Computed values

Compound	Symmetry	System	observed	Functional	Remark	Result
α-Mg$_3$Sb$_2$	-	-	volume = 26.18 Å³/atom (diffraction)	rSCAN	-	V/N 26.2 A^3/atom
CsPbIrH6	P3m1	-	-	DFT-LDA	-	V/N 14.2 A^3/atom
RbZnAuS2	Cmme	-	-	WC	doubtful: it includes the strain energy of another functional's geometry	ΔE$_f$ -0.76 eV per atom
GaAl4P5	I-4	-1.6% biaxial strain in the (001) plane	-	r²SCAN	-	strain component in the direction normal to (001) 1.506 %
MoSeTe	#160	+1.5% biaxial strain in the (0001) plane	-	HSE	-	calculated smallest valence-to-conduction band gap at the same k-point 1.669 eV
Cs$_2$SnCd$_2$Te$_4$	#12	-	-	HSE	-	bulk elastic modulus 19 GPa
Sc$_2$SnSiO$_7$	#8	-	-	HLE16	doubtful	electron effective mass m* 2.94 m0
AgRhS$_2$	#166	-	-	HISS	-	V/N 19.2 A^3/atom
TaTiGe$_2$	#10	-	-	optB88-vdW	-	calculated E$_{gap}$ 0.00 eV
ordered Ge$_{0.5}$Si$_{0.5}$C	#115	at 8 GPa	-	GW (G0W0 from r2SCAN)	-	calculated E$_{gap}$ 2.40 eV
ordered Ge$_{0.25}$Si$_{0.75}$	#156	-	Ge0.25Si0.75 (diamond-type random alloy, Fd-3m): highest zone-centre phonon = 502 cm⁻¹ (film, 300 K, Raman scattering)	r²SCAN	without LO-TO splitting	highest phonon wavenumber at q = 0 (without LO–TO splitting) 499 cm-1
CdZnTe2	R3m	-	-	r²SCAN	-	unit-cell edge length a 4.470 Å; cell length c 22.08 Å; density 5.647 g cm⁻³; average nearest-neighbor distance ⟨d$_{NN}$⟩ 2.697 Å; minimum first-shell distance around Te 2.642 Å; d$_{max}$ from Te to its first coordination shell 2.826 Å
MnPb$_2$	#140	+4.5% shear strain between [110] and [001]	-	GGA-PBEsol	-	net magnetic moment μ 0.00 μ_B/atom
Co5Si	Amm2	-	-	HISS	doubtful: the cell isn't fully relaxed	N(E) within ~0.4 eV of E$_F$ 0.257 states/eV per atom; spin polarization P close to the Fermi level -23.88 %; largest on-site spin moment 2.005 μB
PbSnO$_3$	#160	-	PbSnO3 (Fd-3m): band gap = 2.8 eV (powder, UV-vis diffuse reflectance)	DFT-LDA	-	calculated E$_{gap}$ 1.10 eV
V$_5$Mo	#164	-	-	HISS	doubtful: it relaxed to a cell whose proportions differ from the given one's by over 8%	V/N 13.3 A^3/atom
ZrRhPdAl	#216	-	-	rev-vdW-DF2	-	N(E) within ~0.2 eV of E$_F$ 0.690 states/eV per atom; average Fermi velocity 3.918 10⁵ m/s
RuCuGa2	P4/mmm	-	-	GGA-PBEsol	-	density 9.557 g cm⁻³; average nearest-neighbor distance ⟨d$_{NN}$⟩ 2.580 Å; unit-cell edge length a 4.173 Å; cell length c 3.034 Å; avg. NN distance at the Cu site (8 neighbors) 2.580 Å
TiTaWMo	#6	-	-	HSE12s	-	calculated E$_{gap}$ 0.00 eV
TiNi$_5$Al$_4$	#123	-	-	HSE	-	N(E) within ~0.2 eV of E$_F$ 0.394 states/eV per atom
In4AlAs2NSb2	Cm	-	-	GGA-PBEsol	-	N(E) within ~0.4 eV of E$_F$ 0.140 states/eV per atom
Hf$_2$MoIn	#123	at 2 GPa	-	optB86b-vdW	-	V/N 19.4 A^3/atom
Zr$_2$PdNiCu$_2$In$_2$	#115	-	-	AM05	-	N(E) within ~0.2 eV of E$_F$ 0.413 states/eV per atom
Sr$_2$CaO$_3$	#164	-	-	DFT-LDA	-	electron effective mass m* 0.51 m0